Computed values

- ordered InGa0.5Al0.5S3 in P-6m2, #187, pressurized to 1 GPa: DFT-PBEsol calculated smallest direct gap 0.454 eV
- LiMg2Tl in Fm-3m: LAK V/N 21.2 Å^3/atom [lab value: volume 19.97 Å³/atom (diffraction)]
- CeNi4Si in Cmmm, #65: rSCAN (remark: doubtful) electronic density of states near the Fermi level (within about 0.2 eV) 0.964 states/eV per atom
- Tb2CoGe2 in C2/m, #12: DFT-PBE V/N 20.1 Å^3/atom
- TaNiGeSi in Pm, #6: DFT-PBEsol ΔEf -0.32 eV per atom
- PbSi2C2Sn in Imm2, #44, pressurized to 3 GPa: PET-OMAD-S (machine-learned potential) V/N 16.9 Å^3/atom
- Hf3Co3Ge2Si in P-6: SevenNet-l3i5 (machine-learned potential) V/N 15.0 Å^3/atom
- ordered Sn0.25Ge0.75S0.25Se0.75 in Pm, #6, pressurized to 1 GPa: DFT-HSE06 calculated smallest direct gap 1.343 eV
- InTe, free-standing 2D crystal, +2% in-plane biaxial strain: DFT-HSE06 calculated smallest direct gap 1.679 eV
- KBiTi2O6 in Amm2, #38: MACE-MPA-0 (machine-learned potential) ΔEf -2.59 eV per atom
- Ta5TiC6 in Cmmm, #65, +0.75% [100] uniaxial strain: DFT-PBEsol (remark: doubtful) electronic density of states near the Fermi level (within about 0.4 eV) 0.306 states/eV per atom
- ordered Cd0.75Zn0.25Se0.5Te0.5 in Cm, #8, uniaxial strain ∥ [001]: -3%, transverse dimensions constant: PET-OMat-S+D3(BJ) (machine-learned potential) E(ε) − E(0) 6.144 meV/atom, stress along the uniaxial loading direction (positive for tension) -2.223 GPa
- PbHg5S2Se4 in Cm, #8: MACE-MPA-0 (machine-learned potential) V/N 31.1 Å^3/atom
- LiAgZn2 in Fm-3m, #225: MACE-MPA-0 (machine-learned potential) V/N 15.3 Å^3/atom
- NaAlMo2O8 in P2, #3: SCAN (remark: doubtful: it includes the strain energy of another functional's geometry) ΔEf -2.41 eV per atom
- Cd3SeTe2 in I-4m2, #119, -3.6% [100] uniaxial strain: PET-OMAD-S (machine-learned potential) V/N 31.7 Å^3/atom
- Al2ScInN4 in P2/m, +0.8% uniaxial strain along [001]: DFT-r2SCAN cell length a 5.265 Å, b 3.054 Å, unit-cell edge length c 5.376 Å, mass per unit volume 5.499 g/cm3, ⟨dNN⟩ 2.119 Å, smallest first-neighbour distance of aluminum 2.068 Å
- CaMgMn2Bi4 in Pmm2, #25: PET-OMat-S (machine-learned potential) V/N 26.4 Å^3/atom
- CdI2, free-standing 2D crystal, -1% in-plane biaxial strain: HSE06@PBE calculated smallest direct gap 3.557 eV
- CrMoN2 in P-3m1, #164, (0001)-plane biaxial strain: +3%: DFT-PBEsol (remark: doubtful) electronic density of states near the Fermi level (within about 0.2 eV) 0.729 states/eV per atom, Fermi velocity averaged over the Fermi surface 3.998 10⁵ m/s
- spinel Y2CdS4 in Fd-3m, #227, (001) plane strained biaxially by +1%, remaining dimensions unchanged: DFT-PBEsol (remark: without LO-TO splitting) highest phonon wavenumber at q = 0 (without LO–TO splitting) 322 1/cm
- Sc5AlN6 in C2/m, #12, (001) plane strained biaxially by +3%, remaining dimensions unchanged: DFT-PBE ⟨dNN⟩ 2.240 Å, smallest first-neighbour distance of aluminum 2.206 Å, longest Al bond length in the first coordination shell 2.239 Å
- NiTiF6 in Fm-3m, #225: DFT-PBE softest optical mode frequency at q = 0 (negative if unstable) -43.20 1/cm
- GaAlBN3 in P3m1, #156: HSEsol calculated band gap 4.02 eV
- laffittite (AgHgAsS3), (001)-plane biaxial strain: -4.5%: DFT-PBEsol V/N 20.7 Å^3/atom [lab value: unstrained AgHgAsS3 (Cc): volume 21.86 Å³/atom (diffraction)]
- HfZr3Se8 in P-4m2: GW (G0W0@PBE) calculated smallest direct gap 0.848 eV
- B2NP in R3m, +2% biaxial strain in the (0001) plane, other dimensions held: DFT-PBE softest optical mode frequency at q = 0 (negative if unstable) 296.0 1/cm
- Hf2Zr5N7 in R-3m, #166: DFT (LDA) (remark: doubtful: it includes the strain energy of another functional's geometry) ΔEf -2.40 eV per atom
- Pt3Zn3Sn2 in Pm, #6: DFT-PBE electronic density of states near the Fermi level (within about 0.2 eV) 0.411 states/eV per atom
- WMoSTe3 in P3m1, -2% uniaxial strain along [1-100]: rVV10 average transverse strain 0.435 %
- ordered Na2Mo0.5W0.5O4 in F-43m, #216, +1.2% [110] uniaxial strain: optB88-vdW (remark: doubtful) electron effective mass m* 7.42 m_0
- InB3N2As2 in R3m, #160: DFT-PBEsol ΔEf 0.01 eV per atom